monoclinic Mg5 Pd6 Sn1 (P2/m, #10), (001) surface, 6.6 Å film
functional: r²SCAN+rVV10
work function: 4.3 eV

orthorhombic C1 Ge1 Y3 (Cmcm, #63), (100) surface, 5.5 Å film
functional: mBEEF
remark: doubtful: the cells may differ in a second way, such as a distortion that only some of them made, so their differences needn't come from the stated change
work function: 2.8 eV

hexagonal As1 C2 Ge1 Zr4 (P-6m2, #187), (11-20) surface, 8.4 Å film
functional: r2SCAN meta-GGA
work function: 3.5 eV

tetragonal Rh2 Y1 Zn2 (P4/mbm, #127), (101) surface, 11.2 Å film
functional: DFT (PBEsol)
work function: 3.5 eV

Mo2ReSSe5 (Cm), sheet, 1 layer
functional: optB88-vdW
remark: doubtful
work function: 4.3 eV

tetragonal Al1 Pd1 Zr2 (P4/mmm, #123), (110) surface, 6.4 Å film
functional: DFT (PBEsol)
work function: 3.9 eV

tetragonal C2 Nb1 Ti1 (P4/mmm, #123), (110) surface, 4.4 Å film
functional: r2SCAN meta-GGA
remark: doubtful
work function: 3.5 eV

cubic Ni1 Pd1 Sb1 (F-43m, #216), (110) surface, 10.4 Å film
functional: HISS
work function: 4.8 eV

hexagonal platinum (Pt) (P6$_3$/mmc, #194), (0001) surface, 11.5 Å film
functional: TM
work function: 5.8 eV
lab value: Pt (Fm-3m): work function = 5.65 eV (photoelectric effect and contact potential difference)

tetragonal Ag1 Au3 (I4/mmm, #139), (100) surface, 8.1 Å film
functional: HISS
work function: 4.7 eV

tetragonal Ga2 Ge4 Ir4 Sr1 (I-42m, #121), (001) surface, 4.5 Å film
functional: HISS
work function: 5.0 eV

Ir2In5, (001) film, about 11 Å thick
functional: DFT (PBEsol)
work function: 4.1 eV

Cu5Ge (C2/m), (100) surface, 3.8 Å film
functional: DFT (PBEsol)
remark: doubtful
work function: 4.3 eV

Co1 Ge1 Pt1, (010) thin film, about 9 Å thick (on the ordered crystal's own axes)
functional: MS-PBEl
work function: 4.9 eV

orthorhombic nickel germanide, (110) surface, 7.2 Å film
functional: optB86b-vdW
work function: 4.6 eV

rhombohedral Mg1 Sr2 Zn1 (R3m, #160), (11-20) surface, 4.7 Å film
functional: r2SCAN meta-GGA
work function: 2.7 eV

hexagonal Hf6 Ni1 Se2 (P-62m, #189), (10-10) surface, 19.0 Å film
functional: DFT (PBEsol)
work function: 3.8 eV

tetragonal Mo1 W3 (I4/mmm, #139), (100) surface, 4.5 Å film
functional: DFT (PBEsol)
work function: 4.6 eV

tetragonal Al2 Mo1 Ru3 (P4/mmm, #123), (110) surface, 6.3 Å film
functional: DFT (PBEsol)
remark: doubtful: this method may have relaxed the cell to another structure than the given one
work function: 4.9 eV

trigonal Ag1 Al2 Au2 Mg1 (P-3m1, #164), (10-10) surface, 11.6 Å film
functional: r2SCAN meta-GGA
work function: 4.7 eV

tetragonal Ga2 Hf2 W1 (P4/mbm, #127), (100) surface, 3.4 Å film
functional: DFT (PBEsol)
work function: 4.0 eV

rhombohedral Ag1 Cu2 Ni1 (R-3m, #166), (11-20) surface, 6.6 Å film
functional: HSE06 hybrid DFT
work function: 4.2 eV

Ca1 La1 Si2, (001) thin film, about 13 Å thick (on the ordered crystal's own axes), with Ge for the outermost Si
functional: HSE06 hybrid DFT
work function: 3.7 eV

Ba1 Ge2 Mg2, (100) thin film, about 9 Å thick
functional: HSE06 hybrid DFT
remark: doubtful: this k-mesh is coarse for a metal
work function: 3.1 eV